Computed values

At the DFT-r2SCAN level, YAg2 (I4/mmm) shows a calculated bandgap of 0.00 eV.
At the r2SCAN+D4 level, an isolated sheet of GaSb (remark: doubtful) shows a D(E) averaged from about 0.2 eV below to about 0.2 eV above EF of 0.080 states/eV per atom.
At the DFT-PBEsol level, elpasolite K2NaAlF6 (+3% biaxial strain parallel to (110)) shows a wavenumber of the lowest-lying optical phonon at the Brillouin zone centre (negative if imaginary) of 22.36 cm⁻¹, a mean high-frequency relative permittivity of 1.991 and a mean long-wavelength refractive index of 1.411. In the lab, unstrained K2NaAlF6 (Fm-3m) shows a refractive index of 1.376 (at 589 nm).
According to GW (G0W0@PBE), CrO3 (Ama2, orthorhombic) has a calculated bandgap of 3.80 eV. Experimentally, CrO3 (Ama2) has an optical gap of 2.0 eV.